Calculated properties

compound & symmetry & system & functional & remark & result & experiment \\
\hline
monoclinic AsLaP2 & C2/m & +1.5% biaxial strain in the (010) plane & DFT (PBE) & - & DOS within ~0.2 eV of E_F 0.441 states/eV per atom; total energy per atom referenced to zero strain 4.054 meV atom⁻¹; mean biaxial stress (tension positive) 1.923 GPa & - \\
tetragonal BaF4Pb & P4/nmm & - & AM05 & doubtful: it includes the strain energy of another functional's geometry & heat of formation -3.0 eV per atom & - \\
Ga2AlAs2Sb & P3m1 & +1.5% uniaxial strain along [11-20], other dimensions held & DFT (r2SCAN) & - & lowest zone-center optical phonon frequency (negative if imaginary) 50.56 cm-1 & - \\
monoclinic AlGaN2 & Pm & -1.5% biaxial strain in the (100) plane & DFT (PBEsol) & - & lattice parameter a 5.103 Å; length of lattice vector b 2.881 Å; lattice constant c 7.061 Å; volumetric mass density 5.985 g/cm³; ⟨d_NN⟩ 2.030 Å; shortest Ga–X distance (X in the first shell) 2.054 Å & - \\
ZnWO4 & P2/c & +2% biaxial strain in the (100) plane & DFT (PBE) & - & mean atomic volume 12 Å^3/atom & unstrained ZnWO4 (P2/c): volume = 11.07 Å³/atom (293 K, diffraction) \\
hexagonal AgCl & P63mc & - & HSE06@PBE & - & theoretical bandgap energy 2.6 eV & AgCl (rock-salt, Fm-3m): band gap = 3.3 eV (indirect) \\
Sc3YIn2Ga3N9 & P31m & -1% uniaxial strain along [1-100] & PET-MAD-S 1.6 (machine-learned potential) & - & total energy per atom referenced to zero strain 0.795 meV atom⁻¹; uniaxial stress σ (positive in tension) -2.240 GPa & - \\
tetragonal Cd5S2SeTe2 & I-4m2 & - & PET-OMAD-S (machine-learned potential) & - & Voigt–Reuss–Hill shear modulus 15.00 GPa; Young's modulus (Voigt–Reuss–Hill average) 40.87 GPa; elastic tensor component C11 76.16 GPa; elastic tensor component C12 30.17 GPa; elastic tensor component C13 43.27 GPa; elastic tensor component C33 59.13 GPa & - \\